BaSnCuSe3 (P21/m), -1% biaxial strain in the (010) plane by DFT-r2SCAN -> a 8.820 Å, lattice parameter b 4.221 Å, c-axis lattice parameter 8.984 Å, density 5.744 g/cm3, average nearest-neighbor distance 2.704 Å, smallest first-neighbour distance of selenium 2.415 Å
R-phase bismuth ferrite by DFT-PBEsol -> mean atomic volume 12.1 Å3/atom; vs experiment: volume 12.47 Å³/atom (295 K, diffraction)
Al$_{4}$Co$_{3}$Ag (P4/mmm) by DFT-r2SCAN -> mean atomic volume 12.5 Å3/atom
ReKBr$_{6}$ (R$\bar{3}$) by PET-OMat-S (machine-learned potential) -> ΔE$_{f}$ -0.80 eV/atom
Pd$_{2}$LaMg (R$\bar{3}$m) by DFT (LDA) -> R(589 nm) 45.15 %, index of refraction at 589 nm 2.370, Im(ñ) at 589 nm 2.435, index of refraction at 193 nm 0.988, Im(ñ) at 193 nm 1.630
BiNa$_{6}$K$_{6}$As$_{3}$ (Cm) by r²SCAN0 -> computed lowest direct band-gap energy E$_{dir}$ 1.333 eV
YOI (R-3m), -1.2% biaxial strain in the (0001) plane by rev-vdW-DF2 -> hole eff. mass (directional harmonic avg.) 0.645 m0, strain energy 3.244 meV/atom, direction-averaged in-plane stress σ$_{ip}$ (positive for tension) -1.823 GPa
Ga4AlP5 (I-4m2), at 6 GPa by DFT-r2SCAN -> absorption edge at α = 10 μm⁻¹ 3.424 eV, R(589 nm) 28.07 %, index of refraction at 589 nm 3.254, Im(ñ) at 589 nm 0.005, Im(ñ) at 193 nm 3.164
AlNaTe$_{2}$ (I$\bar{4}$2d) by MN12-SX -> computed lowest direct band-gap energy E$_{dir}$ 3.095 eV
Sr$_{10}$N$_{4}$SeS$_{3}$ (P1) by DFT-HSE06 -> Θ$_{D}$ (elastic) 284.3 K
Fe4CoPdMn2 (I4/mmm) by PET-OMat-S (machine-learned potential) (remark: without LO-TO splitting) -> highest-frequency Γ mode without LO–TO splitting 251 cm^-1
carbon diselenide (Pa$\bar{3}$), under 0.5 GPa pressure by r²SCAN+D3(BJ) -> enthalpy with the Cmce phase taken as zero 8.280 meV/atom
Li$_{2}$CsBr$_{3}$ (P$\bar{4}$m2) by AM05 -> min. optical phonon freq. at Γ (imag. as negative) 45.77 cm^-1
V7Ir (I4/mmm) by DFT-PBEsol -> min. optical phonon freq. at Γ (imag. as negative) 151.2 cm^-1
Hg$_{4}$CdTe$_{5}$ (I$\bar{4}$) by vdW-DF2 -> K$_{0}$ 27 GPa
Ti$_{4}$N$_{5}$ (I4/m), +5.4% shear deformation between [110] and [001] by GFN1-xTB (tight binding) -> strain energy 9.290 meV/atom, τ$_{shear}$ 5.834 GPa
Cu$_{2}$NiFe (P4mm) by DFT-PBEsol -> mean atomic volume 11.1 Å3/atom
CrMnB$_{8}$ (P2/m) by DFT-HSE06 -> net spin moment 0.08 μB per atom
CaOsPtSi2 (I-4m2) by r²SCAN+rVV10 -> ΔE$_{f}$ -0.84 eV/atom
C$_{14}$H$_{4}$S$_{12}$ (P$\bar{1}$) by r²SCAN-L -> computed lowest direct band-gap energy E$_{dir}$ 1.307 eV
GeTiO3 (P4mm), at 16 GPa by HSEsol -> effective mass of electrons 0.34 m0
Hg$_{4}$PbS$_{3}$Te$_{2}$ (I4/mmm) by MS-PBEl -> average DOS within approximately ±0.2 eV of the Fermi level 0.333 states/eV per atom
PbCs$_{2}$Te$_{2}$ (Ibam), biaxially strained by -2.4% in the (001) plane by DFT-r2SCAN -> mean atomic volume 50.0 Å3/atom
Zn$_{4}$SrGe$_{3}$ (P4/mmm) by DFT-PBEsol -> mean atomic volume 18.9 Å3/atom